DFT results

* Ag2MgO4Si [I-42m, tetragonal]: r2SCAN formation energy -1.90 eV per atom
* InSc3Te6Tl2 [C2/m, monoclinic]: r2SCAN formation energy -1.07 eV per atom
* As4Ga7Sb3 [R3m, rhombohedral]: BEEF-vdW (remark: doubtful: it includes the strain energy of another functional's geometry) formation energy -0.22 eV per atom
* SrAu2AgAl2 [P-3m1]: AM05 (remark: doubtful: it includes the strain energy of another functional's geometry) formation energy -0.50 eV per atom
* KMnSe2 [I-4m2, tetragonal]: r2SCAN formation energy -0.99 eV per atom
* Ag2O8PbSe2 [R-3m, rhombohedral]: PBEsol formation energy -0.64 eV per atom
* W2IrRh [Cmmm]: BLYP formation energy -0.23 eV per atom
* MgAgCuIn [F-43m]: OFR2 formation energy -0.09 eV per atom
* InO7Si2Y [C2, monoclinic]: SevenNet-0+D3(BJ) (machine-learned potential) formation energy -2.84 eV per atom
* Be2Zn2Te3Se [C2]: r2SCAN formation energy -0.59 eV per atom
* arsenopyrite-type rhodium diphosphide: PBEsol formation energy -0.47 eV per atom
* palladium selenate [C2/c, monoclinic]: r2SCAN (remark: doubtful: it relaxed to a cell whose proportions differ from the given one's by over 8%) formation energy -0.55 eV per atom
* YPd7 [Fm-3m]: PBEsol formation energy -0.43 eV per atom
* AlB2InN4 [Pmm2, orthorhombic]: PBEsol formation energy -0.54 eV per atom
* As2Ba2OSr2 [I4/mmm, tetragonal]: LDA (remark: doubtful: it includes the strain energy of another functional's geometry) formation energy -1.78 eV per atom
* orthorhombic antimony trisulfide: rVV10 formation energy -0.40 eV per atom; vs measured: formation enthalpy = -151.7 kJ/mol (298 K, EMF of concentration cells)
* AgAuScY [F-43m, cubic]: PET-OMat-S (machine-learned potential) formation energy -0.57 eV per atom
* MoTa3W4 [P4/mmm, tetragonal]: PBEsol formation energy -0.10 eV per atom
* BaIn2S2Se2 [Cccm, orthorhombic]: PET-OMAD-S (machine-learned potential) formation energy -1.05 eV per atom
* As2In7P5 [R3m, rhombohedral]: r²SCAN+rVV10 (remark: doubtful: it includes the strain energy of another functional's geometry) formation energy -0.34 eV per atom
* Al6LuTi [P-6m2, hexagonal]: HSE06 formation energy -0.34 eV per atom
* CdZnSe2 [Pmc21]: r2SCAN formation energy -0.79 eV per atom
* AgF4Lu [P4/mmm, tetragonal]: PBEsol formation energy -2.96 eV per atom
* CuGa2LiS2Se2 [C2, monoclinic]: r2SCAN formation energy -0.87 eV per atom
* Ag2Br4Co [I-42m, tetragonal]: HSE06 formation energy -0.78 eV per atom
* Al2CoY [Cmcm, orthorhombic]: PBEsol formation energy -0.55 eV per atom
* AlAs2Ga5P4 [P3m1, trigonal]: HSE06 formation energy -0.34 eV per atom
* BiK2LaS4 [P2/m, monoclinic]: SevenNet-l3i5 (machine-learned potential) formation energy -1.37 eV per atom
* AlCMo2 [R-3m, rhombohedral]: PET-OMat-S (machine-learned potential) formation energy -0.13 eV per atom
* ruthenium monoboride [P6_3/mmc, hexagonal]: r²SCAN+SOC formation energy -0.18 eV per atom
* CHfSeZr [P-6m2, hexagonal]: r2SCAN formation energy -1.38 eV per atom
* HgMgTe4Zn2 [P-4m2, tetragonal]: r²SCAN+D4 (remark: doubtful: it includes the strain energy of another functional's geometry) formation energy -0.57 eV per atom